Calculated properties

Task: estimate the r²SCAN+D3(BJ)-ATM+SOC result for rock-salt hafnium nitride (+1% biaxial strain in the (111) plane).
Answer: D(E) averaged from about 0.2 eV below to about 0.2 eV above EF 0.290 states/eV per atom, mean carrier speed at the Fermi energy 11.01 10⁵ m/s, isotropically averaged Drude plasma energy 9.116 eV, intraband plasma energy for polarisation parallel to the basal plane 9.115 eV, intraband plasma energy for polarisation parallel to the c axis 9.118 eV and product of resistivity and electron mean free path, averaged over directions 6.899 10⁻¹⁶ Ω m²
Experimentally, HfN (Fm-3m) has a plasma energy of 8.09 eV (film, 295 K, Drude-Lorentz fit to published optical spectra) and a plasma energy of 7.3 eV (film, 295 K, Drude-Lorentz fit to published optical spectra).

Task: estimate the rSCAN result for TiV2Ru [F-43m, no. 216].
Answer: D(E) averaged from about 0.2 eV below to about 0.2 eV above EF 1.136 states/eV per atom and mean carrier speed at the Fermi energy 3.777 10⁵ m/s